Within DFT (PBEsol), LaNiRuSn2 intermetallic [P4/nmm] is found to have an average DOS within approximately ±0.2 eV of the Fermi level of 0.578 states/eV per atom.

Within HSE06 hybrid DFT, PbCd3S4 (lead cadmium sulfide) [Pm] (under biaxial strain of +0.75% in the (001) plane) is found to have a maximum first-shell S–neighbour separation r_max of 2.920 Å and an out-of-plane strain normal to (001) of -1.044 %.

Co4CuAl5 intermetallic [P4/mmm] was studied in HSE06 hybrid DFT, where its average DOS within approximately ±0.2 eV of the Fermi level equals 0.223 states/eV per atom.

Within r2SCAN meta-GGA, LaCuSb (lanthanum copper antimonide) [P63/mmc] is found to have a mean atomic volume of 24.9 Å³ per atom.

Ga2B3N5 [Cm] (under biaxial strain of -1.5% in the (010) plane) was studied in r2SCAN meta-GGA, where its mean atomic volume equals 7.7 Å³ per atom.

Within r2SCAN meta-GGA, MoAg4 intermetallic [I4/m] is found to have a heat of formation of 0.48 eV per atom.

Within r2SCAN meta-GGA, GeSiO4 [I41md] (-1.5% biaxial strain in the (001) plane) is found to have a static k value of 11.3.

Within DFT (PBEsol), GdNiIn2 [Cmcm] is found to have a mean atomic volume of 20.3 Å³ per atom.

Within BEEF-vdW, Ir4Au5Ni intermetallic [P4/mmm] (remark: doubtful: it includes the strain energy of another functional's geometry) is found to have a heat of formation of 0.46 eV per atom.

FePt3Ni2 intermetallic [P1] (P1 configuration) was studied in DFT (PBEsol), where its mean atomic volume equals 13.2 Å³ per atom.

C7H7BrN2S [P-1] (at 2 GPa) was studied in rVV10, where its calculated minimum direct band gap equals 2.967 eV.

Within DFT (PBEsol), Sc5Co4Ga intermetallic [P4/mmm] (uniaxial strain ∥ [100]: +2.4%, transverse dimensions constant) is found to have a net spin moment of 0.05 μB per atom.

Within BLYP, Zr3Pt2NiGe3 (zirconium platinum nickel germanide) [P3m1] is found to have a calculated minimum direct band gap of 1.389 eV.

Within PET-OMAD-S (machine-learned potential), Ga5Al3Bi8 [R3m] is found to have a C44 of 15.63 GPa, a ν_VRH of 0.303, a polycrystalline longitudinal elastic wave velocity vl of 3.069 km s⁻¹, a transverse sound velocity vt of the polycrystalline aggregate of 1.630 km s⁻¹ and a Debye temperature from elastic constants of 171.2 K.

Within rev-vdW-DF2, TiZr2Se3Te3 [P3m1] is found to have an average DOS within approximately ±0.2 eV of the Fermi level of 0.433 states/eV per atom.

In experiments on FePO4 (P3121), the volume is 13.62 Å³/atom (173 K, diffraction). Within PET-OMat-S (machine-learned potential), FePO4 [C2] is found to have a mean atomic volume of 17.8 Å³ per atom.

TiCr4Mo2 intermetallic [R-3m] was studied in vdW-DF-C09, where its calculated electronic band gap equals 0.00 eV.

In the lab, unstrained Fe0.25Pt0.75 (alloy, Fm-3m) shows a saturation moment per atom of 0.94 μB (4.2 K, magnetization). Within mBEEF, isoferroplatinum (FePt3) (under uniaxial strain of +0.8% in the [111] direction) (remark: not the ground state) is found to have a net spin moment of 1.11 μB per atom.

CaRhBr6 (calcium rhodium bromide) [R-3] was studied in SevenNet-l3i5 (machine-learned potential), where its lowest q = 0 optical phonon frequency ν_opt (minus sign if imaginary) equals 51.04 1/cm.

pavonite (AgBi3S5) (under biaxial strain of +1.5% in the (100) plane) was studied in r2SCAN meta-GGA, where its maximum first-shell S–neighbour separation r_max equals 3.040 Å and its out-of-plane strain normal to (100) equals -1.622 %.

Within DFT (PBEsol), MnAu4Mg3 intermetallic [I4/mmm] is found to have an average DOS within approximately ±0.2 eV of the Fermi level of 0.342 states/eV per atom, an electron spin polarization in an energy window around EF of -13.62 %, a largest atomic spin magnetic moment of 3.811 Bohr magnetons, a MCA energy (positive for easy-axis anisotropy) of -0.176 meV/atom, a MAE density (easy axis if positive) of -1.679 MJ/m³ and an atomic orbital magnetic moment (most magnetic element) of -0.034 Bohr magnetons.

Within LC-ωPBE, Cd2Ti2SnO8 (cadmium titanium tin oxide) [C2/m] (remark: without LO-TO splitting) is found to have a highest phonon wavenumber at q = 0 (without LO–TO splitting) of 721 1/cm.

Within revTPSS, YInCO [P63mc] is found to have a mean atomic volume of 15.7 Å³ per atom.

K2NaLiPbO4 [Cm] was studied in DFT (PBEsol), where its heat of formation equals -1.35 eV per atom.

Mg2CdI6 (magnesium cadmium iodide) [C2/m] was studied in rev-vdW-DF2, where its electron effective mass equals 0.71 m₀.

Fe2CoPd3Ni2 intermetallic [R3m] was studied in DFT (PBEsol), where its a-axis length equals 2.617 Å, its c equals 50.29 Å, its crystal density equals 10.14 g cm⁻³ and its ⟨dNN⟩ equals 2.510 Å.

Within HSE06 hybrid DFT, Tl2PdF3Br [Amm2] (+4.5% shear strain between [001] and [100]) is found to have a calculated electronic band gap of 2.91 eV.

Within r2SCAN meta-GGA, Mn2Ag2AsS6 [C2/m] (antiferromagnetic order between adjacent (100) planes) is found to have a calculated electronic band gap of 0.00 eV.

Within N12, TaNb3Co2Si4 (tantalum niobium cobalt silicide) [C2] is found to have an average DOS within approximately ±0.2 eV of the Fermi level of 0.641 states/eV per atom.

Within r2SCAN meta-GGA, Li2SnGeS4 [Cm] (under biaxial strain of -1.5% in the (100) plane) (remark: doubtful) is found to have a hole effective mass (harmonic mean over directions) of 0.636 m₀.

Within HSE06 hybrid DFT, AuSnBi intermetallic [Cm] is found to have a calculated electronic band gap of 0.00 eV.

LiGe2P3 [Cc] was studied in HSE06 hybrid DFT (remark: doubtful: it includes the strain energy of another functional's geometry), where its heat of formation equals -0.21 eV per atom.